| crystal | space group | case | functional | remark | volume [Å³/atom] | measured |
|---|---|---|---|---|---|---|
| cubic Co4 Mo1 Ti1 | #216 | - | DFT-PBEsol | - | 11.7 | - |
| tetragonal hafnium zirconate | #88 | - | DFT-PBE | - | 11.4 | - |
| triclinic Ga1 In3 N4 | #1 | Cm order with 42% unlike pairs | DFT (r2SCAN) | - | 14.5 | - |
| hexagonal S4 Se4 W3 Zr1 | #187 | - | GFN1-xTB (tight binding) | doubtful: it relaxed to a cell whose proportions differ from the given one's by over 8% | 19.0 | - |
| orthorhombic As3 In4 P1 | #25 | +1.2% biaxial strain in the (001) plane | vdW-DF-cx | - | 28.7 | - |
| monoclinic Al3 Ga1 N4 | #8 | -1.5% biaxial strain in the (001) plane | DFT (LDA) | - | 10.2 | - |
| tetragonal niobium monophosphide | #109 | +3% biaxial strain in the (110) plane | DFT-PBEsol | - | 16.4 | - |
| trigonal Co1 Ni2 Si6 | #164 | +2.4% uniaxial strain along [0001] | GFN1-xTB (tight binding) | - | 14.6 | - |
| zinc-blende GaP | F-43m | - | DFT (r2SCAN) | - | 20.2 | volume 20.24 Å³/atom (diffraction) |
| trigonal S1 Se1 Ti1 | #156 | - | PBE+D3(BJ) | - | 19.4 | - |
| LaYSc2O6 | P-3m1 | - | DFT-PBEsol | - | 14.0 | - |
| orthorhombic Mn1 Rb1 Sn4 | #62 | - | DFT-PBE | - | 32.7 | - |
| monoclinic Ga2 In4 P3 Sb3 | #8 | +1.6% biaxial strain in the (001) plane | DFT (LDA) | - | 27.7 | - |
| monoclinic Ge1 O6 Si2 | #5 | - | PET-OMat-S+D3(BJ) (machine-learned potential) | - | 13.0 | - |
| orthorhombic Hf1 O8 Zr3 | #25 | +1.6% biaxial strain in the (100) plane | PET-MAD-S 1.6+D3(BJ) (machine-learned potential) | - | 11.4 | - |
| Nb2Mo2Se5Te3 | Pm | +0.8% uniaxial strain along [001] | PBE+D3(BJ) | - | 22.2 | - |
| orthorhombic O6 Pt1 V2 | #65 | - | PBE+U | - | 24.4 | - |
| tetragonal Ca1 O6 Sr1 Ti2 | #121 | -1.6% biaxial strain in the (001) plane | MACE-MPA-0 (machine-learned potential) | - | 11.6 | - |
| tetragonal C1 Ge2 Sn3 | #119 | +1.5% uniaxial strain along [110] | PET-OMAD-S (machine-learned potential) | - | 23.9 | - |
| orthorhombic Hf1 O6 Zr2 | #71 | at 4.5 GPa | PET-OMAD-S (machine-learned potential) | - | 10.5 | - |
| rhombohedral sodium metaniobate | #160 | +1.5% biaxial strain in the (0001) plane | DFT-PBE | - | 13.0 | unstrained NaNbO3 (Pbcm): volume 11.89 Å³/atom (diffraction) |
| tetragonal S1 Se3 Zn4 | #123 | - | PET-OMAD-S (machine-learned potential) | - | 17.7 | - |
| cubic Cu3 Mg3 P4 | #215 | - | PET-OMAD-S (machine-learned potential) | - | 17.4 | - |
| TiCuAl2 | Pmn21 | - | DFT-PBEsol | - | 14.5 | - |
| HfPtS4 | P2/m | +2% biaxial strain in the (100) plane | PET-OMAD-S+D3(BJ) (machine-learned potential) | - | 18.7 | - |
| tetragonal O6 Ru1 Sr2 Ti1 | #123 | - | MACE-MPA-0 (machine-learned potential) | - | 12.5 | - |
| rhombohedral Ge1 Sn3 Te4 | #160 | -1.2% uniaxial strain along [11-20] | PET-MAD-S 1.6 (machine-learned potential) | - | 32.0 | - |
| tetragonal Bi1 Ge1 In1 Te4 | #119 | at 4 GPa | DFT-PBEsol | - | 30.0 | - |
| orthorhombic Au5 Pd1 Sn2 | #25 | - | DFT (r2SCAN) | - | 18.5 | - |
| monoclinic cobalt monogermanide | - | - | PET-MAD-S 1.6 (machine-learned potential) | - | 12.9 | - |
| monoclinic Ge1 O7 Si1 Y2 | #6 | +2% biaxial strain in the (001) plane | MACE-MPA-0 (machine-learned potential) | - | 14.2 | - |
| hexagonal Ca1 Cu1 P1 | #194 | +1% biaxial strain in the (0001) plane | DFT (r2SCAN) | - | 18.6 | - |